LaNiSi (space group I41md), under -1.5% of biaxial strain in the (001) plane (on the ordered crystal's own axes) by GGA-PBEsol → unit-cell edge length a 4.079 Å, lattice parameter c 14.02 Å [experimental value: unstrained LaNiSi (I41md): a = 4.178, c = 14.066 Å (powder XRD)]
hexagonal tantalum disilicide(0001) surface, 8.8 Å film by r²SCAN (remark: doubtful: it includes the strain energy of another functional's geometry) → γ_surf 2.49 J/m²
magnesium tin nitride (MgSnN2) (space group P3m1, No. 156), (11-20)-oriented surface, 6.9 Å film by vdW-DF2 (remark: doubtful: it includes the strain energy of another functional's geometry) → γ_surf 1.29 J/m²
C1 Si1 Ti2(100) surface (space group Pmn2_1, No. 31), 6.0 Å film by GGA-PBE → D(E) averaged from about 0.2 eV below to about 0.2 eV above E_F 0.414 states/eV per atom
ordered ZnS0.5Se0.5(10-10) surface (space group P6_3mc, No. 186), 10.1 Å film by GGA-PBEsol → γ_surf 0.51 J/m²
ordered GaTe0.25Se0.25S0.5 (space group P3m1, No. 156), neutral Ga vacancy (site 3 of 4), 32-atom cell by PBE+D3(BJ) → avg. 1NN radial relaxation around the defect (+ outward, − inward) 0.042 Å, maximum host-atom displacement 0.655 Å
Al1 Ga2 N2 P1 (space group Cm, No. 8) by GGA-PBE → bulk modulus B 120 GPa
MoN (space group P63/mmc), (11-20) surface, 4.3 Å film by GGA-PBE → γ_surf 2.28 J/m²
chalcopyrite zinc tin antimonide(110) surface, 6.7 Å film by optB88-vdW → work function 4.69 eV
B1 Ca3 N3(110) surface (space group P4/mmm, No. 123), 12.6 Å film by SevenNet-l3i5 (machine-learned potential) → γ_surf 0.53 J/m²
TaC (space group F-43m) by SevenNet-l3i5 (machine-learned potential) → formation energy -0.13 eV per atom [experimental value: TaC (Fm-3m): formation enthalpy = -34.3 kcal/mol (298 K)]
titanium dioxide (TiO2) (space group I4/m, No. 87), substitutional Hf impurity at the Ti site, 1 in 12 by revPBE (remark: doubtful: it includes the strain energy of another functional's geometry) → substitution energy E_sub -0.94 eV
Hg3 S2 Te1(11-20) surface (space group P3m1, No. 156), 8.5 Å film by HSE → calculated band gap E_g 1.45 eV
ordered SnPI0.25Br0.75 (space group P1, No. 1) by GGA-PBEsol → V/N 28.2 Å^3/atom
PdNiSi2 (space group P21/m), (010) surface, 10.2 Å film by GGA-PBE → D(E) averaged from about 0.2 eV below to about 0.2 eV above E_F 0.398 states/eV per atom
InAl2P2As (space group Imm2), (100) surface, 6.0 Å film by GGA-PBE (remark: doubtful: it includes the strain energy of another functional's geometry) → γ_surf 0.76 J/m²